Calculated properties

| Compound | Symmetry | Case | Theory | Remark | Result | experimental value |
|---|---|---|---|---|---|---|
| Sr-Ni-Zn-Ga compound Sr2Ni3ZnGa4 | P-4m2 | - | PET-OMat-S (machine-learned potential) | - | bulk elastic modulus 70 GPa | - |
| UAsTe | I4/mmm | - | DFT (r2SCAN) | - | magnetic moment 0.75 μB/atom | saturation moment per atom 0.43 μB (magnetization) |
| brownmillerite-type Al2Ca2O5 | - | - | hybrid DFT (HSE06) | - | V/N 11.3 Å^3/atom | - |
| BaSrTi2Sn4O12 | I4mm | +2% biaxial strain in the (001) plane | DFT (PBEsol) | doubtful | average electron effective mass 0.76 m₀ | - |
| bismuth thallium fluoride (BiTlF6) | Fm-3m | - | DFT (r2SCAN) | - | average electron effective mass 0.43 m₀ | - |
| Nb6Cr | C2/m | - | PET-OMat-S (machine-learned potential) | - | formation energy 0.06 eV/atom | - |
| ordered Cd0.6Zn0.4Se | Imm2 | - | SG4 | - | formation energy -0.56 eV/atom | - |
| As2O2Se | I4/mmm | - | vdW-DF-cx | - | calculated E_gap 0.00 eV | - |